First-principles data

1. MgGeO3 (P4mm), at 1 GPa: PBE+D3(BJ) average electron effective mass 0.24 mₑ
2. Na2WO4 (Fd-3m, no. 227), P = 20 GPa: PET-OMAD-S (machine-learned potential) atomic volume 11.0 Å3/atom [observed: Na2WO4 (Fd-3m) at ambient pressure: volume = 13.59 Å³/atom (298 K, diffraction)]